Compound; Symmetry; Case; Theory; Remark; Result; experiment
cubic diamond (carbon); -; Ge_C-As_C associate; hybrid DFT (HSE06); As_C–Ge_C(-1) is lower with its parts further apart; "transition level above valence band (0/-1) 5.10 eV; transition level below conduction band (0/-1) 0.20 eV"; -
As₂Ba₂Ca₂O; I4/mmm; -; r2SCAN+SOC; The undoped crystal's own electrons and holes change the coefficient by 10 μV/K or more up to 10¹⁸ per cm³ at 900 K, and the second set's often at heavier doping and lower temperature too. Those values hang on the gap, and on giving electrons and holes the same relaxation time. r2SCAN usually makes a gap too narrow. HSE06 gives these bands a gap of 0.97 eV; "undoped conductivity over relaxation time (a, 300 K) 2.3e-06 ×10¹⁸ per Ω m s; undoped conductivity over relaxation time (c, 300 K) 3.3e-07 ×10¹⁸ per Ω m s"; -
Cu₂I₆Np; C2/m; -; r2SCAN+U+rVV10; -; energy above hull 65 meV/atom; -
Mg₂O₈Ti₃; P6₃mc; point defect Nb_Ti, in the growth that favours it most; r2SCAN with HSE06 band edges; further charges may be stable; formation energy with Fermi level in mid gap -1.21 eV; -
V4Fe5Zn; P4/mmm; -; r2SCAN+SOC; -; "magnetic anisotropy constant -0.33 MJ/m³; magnetic anisotropy energy -0.029 meV per magnetic atom"; -
NiAgAu; P4/nmm; -; r2SCAN+SOC; -; orbital moments (spins along c, Ni) 0.064 μB; -
La₂RuSi₂; C2/m; -; DFT (r2SCAN); -; "nearest neighbours (Ru–Si) 2.38 Å; nearest neighbours (La–Si) 3.00 Å"; -
SbSBr (antimony sulfobromide); Pnma; -; revTPSS; -; "lattice constant a 8.280 Å; lattice constant b 3.940 Å; lattice constant c 10.196 Å"; a = 8.178, b = 3.934, c = 9.7 Å (diffraction, on the paper's own axes)
AlGe₂Y₅; I4/mcm; -; DFT (r2SCAN); -; "nearest neighbours (Y–Ge) 2.90 Å; nearest neighbours (Y–Al) 3.28 Å"; -
CoGa₂Sr; Cmcm; -; r2SCAN+SOC; -; "magnetic anisotropy constant 0.15 MJ/m³; magnetic anisotropy energy 0.075 meV per magnetic atom"; -
ZrCl₃ (zirconium trichloride); P6₃/mcm; -; r2SCAN+rVV10; -; formation energy -2.1 eV per atom; ZrCl3 (phase not stated): formation enthalpy -719.6 kJ/mol
FeNi₂; C2/m; -; r2SCAN+SOC; -; "magnetic anisotropy constant 0.17 MJ/m³; magnetic anisotropy energy 0.012 meV per magnetic atom; magnetic anisotropy field 0.28 T; magnetic hardness parameter 0.30; bound on the energy product 283 kJ/m³"; -
AuMg₃; P3̄c1; 197Au Mössbauer parameters; DFT (r2SCAN); -; "quadrupole splitting (Au) -0.76 mm/s; field gradient Vzz (Au) -6.90 ×10²¹ V/m²; field gradient's asymmetry (Au) 0.50"; -
As₂La₂O₂TiZn; P4̄m2; -; r2SCAN+SOC; -; "magnetic anisotropy constant 0.047 MJ/m³; magnetic anisotropy energy 0.045 meV per magnetic atom"; -
SmTl; P4/mmm; -; DFT (r2SCAN); -; formation energy -0.5 eV per atom; -
In₆O₁₂W; R3̄; point defect Eu_In, in the growth that favours it most; r2SCAN with HSE06 band edges; -; "formation energy with Fermi level at valence band top (charge +1) -0.32 eV; formation energy with Fermi level at valence band top (charge 0) 0.80 eV"; -
O₆TeY₂; P2₁2₁2₁; electrons as charge carriers; HSE06+SOC; -; Seebeck coefficient at 300 K (doping 1e+21 per cm³) -12 μV/K; -
Cu₂F₈La; C2; -; DFT (r2SCAN); -; "field gradient Vzz (La) -8.18 ×10²¹ V/m²; field gradient's asymmetry (La) 0.54; quadrupole coupling size (La) 40.7 MHz; highest NQR line (La) 8.46 MHz; field gradient Vzz (Cu) 7.65 ×10²¹ V/m²; field gradient's asymmetry (Cu) 0.13"; -
AuMgSr₂; Amm2; -; DFT (r2SCAN); -; "field gradient Vzz (Au) 10.3 ×10²¹ V/m²; field gradient's asymmetry (Au) 0.43"; -
amorphous As32Ge30Te38; -; -; r2SCAN with HSE06's shift; "a learned potential made the glass; this method failed a lab check: Tauc gap, between like materials"; calculated Tauc gap 0.481 eV; -
AuCoNNi₂; P4/mmm; -; r2SCAN+SOC; -; orbital moments (spins along a, Au) 0.010 μB; -
C₃CsMnN₃; Fm3̄m; -; DFT (r2SCAN); -; "electrons per atom (filled shells, N 2p) 3.8; band centre from the Fermi level (filled shells, N 2p) -5.74 eV"; -
AuInS₂; P6₃/mmc; -; HSE06+SOC; -; "undoped Seebeck coefficient (a, 900 K) -498 μV/K; undoped Seebeck coefficient (c, 900 K) -378 μV/K"; -
CsTaB2O6; Pmn21; interstitial B; r2SCAN with HSE06 band edges; further charges may be stable; "zero phonon line (hole capture at charge +2) 3.51 eV; relaxation energy (hole capture at charge +2) 1.09 eV; emission peak if radiative (hole capture at charge +2) 2.42 eV"; -
ternary skutterudite Ge₃Rh₂Se₃; R3̄; point defect Hᵢ; hybrid DFT (HSE06); -; "transition level above valence band (+1/-1) 0.22 eV; transition level below conduction band (+1/-1) 0.75 eV"; -
CuIr₂Zn₃; Cmmm; 193Ir Mössbauer parameters; DFT (r2SCAN); -; "quadrupole splitting (Ir) 0.20 mm/s; field gradient Vzz (Ir) 1.23 ×10²¹ V/m²; field gradient's asymmetry (Ir) 0.50"; -
MnNb₈; I4/mmm; neutral point defect V_Nb, site 8i at 0.33 0 0, Nb-rich; DFT (r2SCAN); -; unrelaxed formation energy 3.28 eV; -
O₅SbV; C2/c; at 600 K; DFT (r2SCAN); -; "lattice thermal conductivity within one 100 nm grain (a) 2.2 W/(m K); lattice thermal conductivity within one 100 nm grain (b) 1.7 W/(m K); lattice thermal conductivity within one 100 nm grain (c) 2.5 W/(m K)"; -
wolframite-type indium vanadate; -; point defect Co_In, in the growth that favours it most; r2SCAN with HSE06 band edges; further charges may be stable; "formation energy with Fermi level at valence band top (charge +4) -0.87 eV; formation energy with Fermi level at valence band top (charge +3) -1.78 eV; formation energy with Fermi level at valence band top (charge +2) -0.97 eV"; -
V2RhPt; P4/mmm; -; DFT (r2SCAN); -; "field gradient Vzz (Pt) 4.31 ×10²¹ V/m²; field gradient's asymmetry (Pt) 0.00"; -
La₅MgZn₆; Immm; -; DFT (r2SCAN); -; "Curie temperature 21 K; Curie Weiss temperature 27 K"; -
monolayer GaTe on IrTe2; -; -; r2SCAN+rVV10; -; unrelaxed work of separation 0.301 J/m²; -